First-principles data

Q: What does GGA-PBE give for Ti$_{3}$N$_{2}$O$_{3}$ (Cm) ((010) in-plane biaxial strain of -0.5%) (remark: doubtful)?
A: The hole eff. mass (directional harmonic avg.) is 1.048 mₑ.

Q: What does GGA-PBE give for SnGeSeTe (R3m) (+3% uniaxial strain along [0001], other dimensions held) (remark: without LO-TO splitting)?
A: The ω$_{max}$(Γ) is 168 cm^-1.

Task: estimate the MACE-MPA-0 (machine-learned potential) result for wurtzite MgO (P63mc) (remark: without LO-TO splitting).
Answer: ω$_{max}$(Γ) 513 cm^-1
Measurements on MgO (rocksalt, Fm-3m) find a highest zone-centre phonon of 396 cm⁻¹ (single crystal, 300 K, infrared spectroscopic ellipsometry).

Q: What does rev-vdW-DF2 give for monoclinic ZrO$_{2}$ (P2$_{1}$/c)?
A: The effective mass of electrons is 1.46 mₑ.